Calculated properties

Formula, Space group, Case, Method, Volume [A^3/atom], experiment
Ag9InBi2, P-6m2, -, DFT (PBE), 21.1, -
Mn2SeTe, P-6m2, "(0001) biaxial strain, ε = +2.4%", PET-OMat-S (machine-learned potential), 21.8, -
Fe2Co7Pt, P3m1, -, DFT (PBE), 11.7, -
Cd3B2Ge3C2, P-6m2, at 1.5 GPa, r2SCAN meta-GGA, 15.4, -
MgCoGeO4, Imma, "(010) biaxial strain, ε = -0.5%", rigid-ion Morse (force field), 10.4, -
PbGe, F-43m, +1.6% strain applied along the [111] axis, DFT-LDA, 31.5, -
KInOSe, Pmm2, +2.4% strain applied along the [100] axis, DFT-LDA, 25.0, -
AlB2As3, P-3m1, -, PBE+D3(BJ), 16.1, -
Na2MgZnAs2, P-4m2, -1% biaxial strain in the (001) plane, DFT-LDA, 19.9, -
CuInSnO4, Pmc2_1, -, r2SCAN meta-GGA, 12.6, -
Cd4STe3, P-4m2, -, Stillinger-Weber (force field), 31.5, -
Zr3NbC4, R-3m, -, DFT (PBEsol), 12.3, -
TaRu3, Pm-3m, -, PET-OMat-S (machine-learned potential), 14.8, -
ZrAgZnC2, I-4m2, "(001) biaxial strain, ε = -1.6%", DFT (PBEsol), 18.2, -
CrNbF6, I4/mmm, "(001) biaxial strain, ε = +1.5%", MACE-MPA-0+D3(BJ) (machine-learned potential), 18.3, "unstrained CrNbF6 (I4/mmm): volume = 16.22 Å³/atom (293 K, diffraction)"
LuYO3, P3m1, -, DFT (PBEsol), 12.7, -
Ag3SBr, Fmm2, -, PET-OMAD-S (machine-learned potential), 21.4, -
SiSe2, Ibam, "(100) biaxial strain, ε = -1.5%", DFT-LDA, 25.8, unstrained SiSe2 (Ibam): volume = 28.28 Å³/atom (diffraction)
ZnCdPbO3, P4mm, -, r2SCAN+rVV10, 15.8, -
GaAlBi2, P-4m2, -, DFT (PBE), 33.5, -
Mg2ZnO3, P-6m2, -, r2SCAN meta-GGA, 11.1, -
Al4PAs2Sb, Pmm2, +2.4% strain applied along the [100] axis, PBE+D4, 23.8, -
TaPd5, F-43m, -, DFT (PBE), 16.0, -
MgZn5O6, P3m1, -, DFT (PBEsol), 11.9, -